galena (PbS) (Fm-3m) was studied in BLYP, where its shear modulus (isotropic average) equals 27.9 GPa, its E_iso equals 69.6 GPa, its isotropic Poisson ratio ν equals 0.248, its elastic constant C11 equals 103 GPa, its elastic constant C12 equals 17.6 GPa and its elastic constant C13 equals 17.6 GPa. As measured, it has a shear modulus of 32.6 GPa (galena, isotropic mean value for mineral), a Young's modulus of 71.5 GPa (galena), a Poisson's ratio of 0.267 (isotropic-solid value), a C11 of 124 GPa and a C12 of 28.9 GPa (galena, 298 K).
Within PBE+D3, Reuss's bound, as under hydrostatic pressure, NiSO4·H2O (C2/c) (remark: D3 may have made this false) is found to have a K_0 of 62 GPa. Experiment gives NiSO4·H2O (C2/c) a bulk modulus of 60 GPa (monoclinic kieserite type (alpha), high-pressure crystallography).
chalcopyrite CuAlS2 was studied in PBE0, where its shear modulus (isotropic average) equals 36.5 GPa, its E_iso equals 95.2 GPa, its isotropic Poisson ratio ν equals 0.306, its elastic constant C11 equals 110 GPa, its elastic constant C12 equals 63.9 GPa and its elastic constant C13 equals 68.3 GPa.
BaSm2ZnO5 (Pnma) (on the r2SCAN+D4 structure) was studied in r2SCAN (remark: of the electrons alone, at long wavelengths), where its RI equals 2.08 and its double refraction equals 0.0281.
Within PBE+U, 2H-MoSe2 is found to have a high-frequency dielectric constant of 14.1. Experiment gives it an electronic permittivity of 17.1 (2H, in the basal plane, infrared reflectivity).
RbCaF3 (Pm-3m) was studied in BEEF-vdW, where its K_0 equals 45 GPa. In the lab, RbCaF3 (Pm-3m) shows a bulk modulus of 50.33 GPa (cubic perovskite, 298 K, adiabatic, from single-crystal elastic constants, ultrasonic pulse).
cubic CdIn2S4 was studied in vdW-DF3-opt2, where its calculated electronic band gap equals 1.04 eV. Experimentally, it has a band gap of 2.3 eV (spinel).
Within HSE06+D3, h-YMnO3 (#185) is found to have a calculated electronic band gap of 2.68 eV. Experiment gives YMnO3 (P63cm) an optical gap of 1.28 eV (hexagonal, single crystal, 298 K, absorption edge).
rhombohedral TiF3 was studied in vdW-DF3-opt2, where its ΔH_f equals -3.46 eV atom⁻¹. In experiments on it, the formation enthalpy is -3.72 eV/atom (298 K).
Within revPBE, tetragonal scheelite BiVO4 is found to have a cell length a of 5.198 Å and a c lattice constant of 11.898 Å. Experiment gives it a = 5.147, c = 11.722 Å (tetragonal scheelite type).
CuP2 (#14) was studied in rVV10, where its V/N equals 16.8 Å³/atom. Experiment gives CuP2 (P21/c) a volume of 16.14 Å³/atom (diffraction).
colquiriite LiCaAlF6 was studied in rev-vdW-DF2, where its K_0 equals 70 GPa.
Within revPBE, Sr2CuO2Cl2 (#139) (remark: it relaxed far from the starting structure) is found to have a ΔH_f of -1.96 eV atom⁻¹.
Within r2SCANh, LaSbS2Br2 (#14) (geometry: r2SCAN-rVV10) is found to have a calculated electronic band gap of 3.03 eV.
Within r2SCAN+D4, α-Li3BO3 is found to have a ΔH_f of -2.44 eV atom⁻¹.
Cr2(SO4)3 (#148) was studied in revTPSS, where its V/N equals 12.7 Å³/atom. As measured, it has a volume of 12.30 Å³/atom (diffraction).
orthorhombic Ru2Si3 was studied in PET-OMATPES (a learned potential that was trained on r2SCAN), at its own relaxed structure and not DFT's, where its ΔH_f equals -0.60 eV atom⁻¹.
hawleyite (CdS) was studied in rev-vdW-DF2, where its elastic constant C33 equals 68.7 GPa, its elastic constant C44 equals 24.4 GPa and its elastic constant C66 equals 24.4 GPa.
Within revPBE, Reuss's bound, as under hydrostatic pressure, magnesite (MgCO3) (R-3c) is found to have a K_0 of 90 GPa. When it is measured, the bulk modulus is 103 GPa (magnesite, powder, K0' = 4, high-pressure X-ray diffraction).
Within HSEsol, SbTeI (C2/m) is found to have a calculated direct gap E_g^dir of 1.64 eV.
Within PBE0, Mn5Si3-type Zr5Si3 (#193) is found to have a ΔH_f of -0.93 eV atom⁻¹. As measured, it has a formation enthalpy of -138 kcal/mol (298 K).
CuN3 (#88) was studied in PBE0, where its calculated electronic band gap equals 4.10 eV. Experimentally, it has a band gap of 4.17 eV.
MnP-type NiSi (#62) was studied in r2SCAN+D4, where its shear modulus (isotropic average) equals 93.5 GPa, its E_iso equals 240 GPa, its isotropic Poisson ratio ν equals 0.284, its elastic constant C11 equals 304 GPa, its elastic constant C12 equals 180 GPa and its elastic constant C13 equals 97.0 GPa. When NiSi (Pnma) is measured, the Young's modulus is 132 GPa (average in polycrystalline thin film).
Within r2SCAN, orthorhombic Ni2Si is found to have a K_0 of 214 GPa. Experiment gives Ni2Si (Pnma) a bulk modulus of 147 GPa (orthorhombic Pbnm, x-ray diffraction).